Computed values

We ran DD-r²SCANH on Al₂CTe [I4̄2d] and found that its calculated smallest valence-to-conduction band gap at the same k-point is 1.562 eV.
When Rb₂BeO₂ [I4/mmm] (on the lattice of K2BeO2) is calculated with r²SCAN, the calculated smallest valence-to-conduction band gap at the same k-point is 3.552 eV.
When InAl₃P₃As [P3m1] is calculated with GGA-PBEsol, the calculated smallest valence-to-conduction band gap at the same k-point is 1.528 eV.
We ran HSE on GeSi4 [I-4m2] (at 1.5 GPa) and found that its calculated smallest valence-to-conduction band gap at the same k-point is 1.030 eV.
We ran r²SCAN+D3(BJ)-ATM on orthorhombic lanthanum yttrium oxide [Pnma] (at 9 GPa) and found that its calculated smallest valence-to-conduction band gap at the same k-point is 5.066 eV.
We ran HSE on Ba₂MgS₂Br₂ [I4/mmm] and found that its calculated smallest valence-to-conduction band gap at the same k-point is 3.824 eV.
We ran M06 on Ga2SSe2 [Imm2] and found that its calculated smallest valence-to-conduction band gap at the same k-point is 3.056 eV.
We ran HSE on Ag₂TeI₄ [I4/m] (+1.6% biaxial strain in the (100) plane) and found that its calculated smallest valence-to-conduction band gap at the same k-point is 2.478 eV, its E(ε) − E(0) is 1.134 meV/atom and its half-trace of the in-plane stress tensor (compression negative) is 0.270 GPa.
When Ga5AlPSb5 [P3m1] is calculated with HISS+SOC (remark: doubtful: the gap is so narrow that the bands may be crossed or inverted), the calculated smallest valence-to-conduction band gap at the same k-point is 0.080 eV.
When chalcopyrite CuAlSe2 [I-42d] (+2% biaxial strain in the (100) plane) is calculated with HSE, the calculated smallest valence-to-conduction band gap at the same k-point is 2.218 eV. As measured, unstrained CuAlSe2 (chalcopyrite, I-42d) has a band gap of 2.67 eV.
We ran HSE on NbCoSi [F4̄3m] (+3% uniaxial strain along [111]) and found that its calculated smallest valence-to-conduction band gap at the same k-point is 1.751 eV.
We ran HSE on copper zinc tin sulfide [I4̄] (-4.5% uniaxial strain along [001], other dimensions held) and found that its calculated smallest valence-to-conduction band gap at the same k-point is 1.364 eV.
When In2BiSbS6 [Pmn21] is calculated with HSE, the calculated smallest valence-to-conduction band gap at the same k-point is 2.404 eV.
When platinum(IV) sulfide [R3̄m] (-1.2% biaxial strain in the (0001) plane) is calculated with evGW0@r²SCAN, the calculated smallest valence-to-conduction band gap at the same k-point is 1.701 eV.
We ran HSE on AuIrSe₂ [R3̄m] (on the lattice of AuIrS2) and found that its calculated smallest valence-to-conduction band gap at the same k-point is 2.429 eV.
We ran r²SCAN on Cs₃TeO₄F [P4̄3m] (+1.5% biaxial strain in the (111) plane) and found that its calculated smallest valence-to-conduction band gap at the same k-point is 3.847 eV.
We ran mBEEF on calcium pyrotantalate [C2/m] and found that its calculated smallest valence-to-conduction band gap at the same k-point is 5.245 eV.
When cinnabar (mercuric sulfide) (+1% biaxial strain in the (0001) plane) is calculated with DD-r²SCANH, the calculated smallest valence-to-conduction band gap at the same k-point is 2.480 eV. Experiment gives unstrained HgS (P3221) a band gap of 2.0 eV.
We ran HSE on MgBe₅S₂Te₄ [P3m1] and found that its calculated smallest valence-to-conduction band gap at the same k-point is 1.802 eV and its hole effective mass (harmonic mean over directions) is 0.419 m0.
When NaBaAgGeSe₄ [I4̄] (on the lattice of NaBaAgSnSe4) is calculated with GGA-PBEsol, the calculated smallest valence-to-conduction band gap at the same k-point is 1.203 eV.
We ran DD-r²SCANH on InAl3As4 [R3m] and found that its calculated smallest valence-to-conduction band gap at the same k-point is 2.054 eV.
When InGa₂AlO₆ [R3̄] (at 5 GPa) is calculated with HSE, the calculated smallest valence-to-conduction band gap at the same k-point is 4.800 eV.
We ran r²SCAN0 on Pb₂Sn₂Se₂TeS [Cm] (-1.6% uniaxial strain along [010]) (remark: doubtful: the cells may differ in a second way, such as a distortion that only some of them made, so their differences needn't come from the stated change) and found that its calculated smallest valence-to-conduction band gap at the same k-point is 1.418 eV, its E(ε) − E(0) is 0.973 meV/atom and its uniaxial stress σ (positive in tension) is -0.670 GPa.
When niobia [C2/m] (+1.6% uniaxial strain along [100], other dimensions held) is calculated with GGA-PBEsol, the calculated smallest valence-to-conduction band gap at the same k-point is 2.716 eV. In experiments on unstrained Nb2O5 (orthorhombic, Pbam), the band gap is 3.5 eV.